cubic Sr6SnGeNF (F-43m, No. 216) / SG4 / bulk modulus 40 GPa
HgSbS3 (Cmc21), on the lattice of InSbS3 / HSE06+D3(BJ) / calculated band gap 0.00 eV
hexagonal TaAl (P-6m2, No. 187) / DFT-LDA / volume 16.5 Å³ per atom
tetragonal europium digermanide (EuGe2) (I4/mmm, No. 139) / DFT (PBEsol) / formation energy -0.35 eV per atom
hexagonal ZrAuIn (P6_3/mmc, No. 194) / PET-OMAD-S (machine-learned potential) / elastic Debye temperature 197.5 K
orthorhombic PtCuPS2 (Cmc2_1, No. 36) / HISS / calculated band gap 1.25 eV
LaMn2AlGaB (P4mm) / DFT-LDA / volume 14.9 Å³ per atom
rhombohedral strontium tin oxide (SrSnO3) (R-3, No. 148) / DFT (PBEsol) / volume 14.6 Å³ per atom [measured: SrSnO3 (Pnma): volume = 13.13 Å³/atom (diffraction)]